First-principles data

Sn$_2$Cu$_5$Ag (Pm) was studied in r2SCAN+rVV10 (remark: doubtful: it includes the strain energy of another functional's geometry), where its ΔE$_f$ equals 0.1 eV atom⁻¹.
Within DFT (PBEsol), SrLaCuO4 (Cmcm) is found to have a ΔE$_f$ of -2.3 eV atom⁻¹.
ordered Rb$_{0.5}$Li$_{0.5}$F (C2/c) (-1% [100] uniaxial strain) was studied in DFT (PBEsol), where its length of lattice vector a equals 5.729 Å, its b-axis length equals 11.14 Å, its cell length c equals 7.808 Å, its ρ equals 3.499 g/cm³, its mean nearest-neighbour distance equals 2.066 Å and its minimum first-shell distance around Li equals 1.798 Å. In the lab, Rb0.5Li0.5F (C2/c) shows a = 5.83, b = 11.16, c = 7.86 Å (diffraction, on the paper's own axes).
Within DFT (PBE), Pb$_2$Si$_4$CGe$_5$ (P3m1) is found to have a ΔE$_f$ of 0.4 eV atom⁻¹.